- NiSeS₅F₂ (P1, No. 1): BEEF-vdW (remark: doubtful: it includes the strain energy of another functional's geometry) formation energy -0.51 eV/atom
- YTeO (Cmce, No. 64): GGA-PBEsol formation energy -2.34 eV/atom
- V₃P (I4̄, No. 82): HSE06 (remark: doubtful: it includes the strain energy of another functional's geometry) formation energy -0.80 eV/atom
- W₂VNbSi₂C₆ (Cm, No. 8): PET-OMAD-S (machine-learned potential) formation energy 0.24 eV/atom
- Al₄CO₄ (Cmc2₁, No. 36): rSCAN (remark: doubtful: it includes the strain energy of another functional's geometry) formation energy -2.60 eV/atom [experiment: formation enthalpy = -2303 kJ/mol (powder, 298.15 K, vapour pressure measurements)]
- AgRbS₃ (C2/c, No. 15): PET-OMat-S+D3(BJ) (machine-learned potential) formation energy -0.51 eV/atom
- CrSeBr (P3m1, No. 156), free-standing 2D crystal, 1 layer: LDA formation energy -0.62 eV/atom
- AuLa₂Ge (P4/mmm, No. 123): GGA-PBEsol formation energy -0.74 eV/atom
- Rh3Sn (I4/mmm): SCAN+rVV10 (remark: doubtful: it includes the strain energy of another functional's geometry) formation energy -0.25 eV/atom
- CaPtAs (P-6m2): r2SCAN+rVV10 (remark: doubtful: it includes the strain energy of another functional's geometry) formation energy -1.12 eV/atom
- MgZnCdHgTe4 (I-4): GGA-PBEsol formation energy -0.43 eV/atom
- Ti3Pt3Ge2Si (P-62m): PET-OMat-S (machine-learned potential) formation energy -0.81 eV/atom
- CsIBrF (I4/mmm, No. 139): GGA-PBEsol formation energy -1.51 eV/atom
- Cu₆TaTi₂ (P6/mmm, No. 191): PET-MAD-S 1.6 (machine-learned potential) formation energy -0.05 eV/atom
- HfZr5Ru4 (P4/mmm): MACE-MPA-0 (machine-learned potential) formation energy -0.50 eV/atom
- Sn₂GeSiO₈ (Imm2, No. 44): r²SCAN formation energy -2.01 eV/atom
- Zn₄Se₂STe (I4̄2m, No. 121): r²SCAN formation energy -0.80 eV/atom
- NbAlO₄ (C2/c, No. 15): LAK (remark: doubtful: it includes the strain energy of another functional's geometry) formation energy -3.09 eV/atom
- wurtz-stannite GaCd₂AgSe₄ (Pmn2₁, No. 31): LDA (remark: doubtful: it includes the strain energy of another functional's geometry) formation energy -0.42 eV/atom
- ZnHgSe₂ (Cm, No. 8): r2SCAN+rVV10 (remark: doubtful: it includes the strain energy of another functional's geometry) formation energy -0.51 eV/atom
- Sn₄Pt₂Mn (R3̄m, No. 166): HSE06 (remark: doubtful: it includes the strain energy of another functional's geometry) formation energy -0.49 eV/atom
- NbPo2H (R3m), sheet, 1 layer: r2SCAN+D3(BJ) formation energy -0.25 eV/atom
- ZnCd₄S₄Te (Imm2, No. 44): LDA (remark: doubtful: it includes the strain energy of another functional's geometry) formation energy -0.61 eV/atom
- Fr3IrF6 (Fm-3m): HSE06 formation energy -2.34 eV/atom
- GaInRh₃S₂ (R3̄m, No. 166): PET-OMat-S (machine-learned potential) formation energy -0.52 eV/atom
- Ni₅Co₂Fe₃ (P3m1, No. 156): LDA (remark: doubtful: it includes the strain energy of another functional's geometry) formation energy 0.03 eV/atom
- Au₃Cu₄CoRu (Imm2, No. 44): HSE06 (remark: doubtful: it includes the strain energy of another functional's geometry) formation energy 0.09 eV/atom
- Y₃CTe (Cmcm, No. 63): r²SCAN formation energy -0.95 eV/atom
- MgCuP (P4/nmm): TPSS formation energy -0.45 eV/atom
- At₂Br₅Cl (Cm, No. 8): rVV10 formation energy -0.49 eV/atom
- RhAgRb₂Cl₆ (Fm3̄m, No. 225): r²SCAN formation energy -1.40 eV/atom
- Zn₂Hg₂PbCdS₆ (P1, No. 1): r²SCAN formation energy -0.51 eV/atom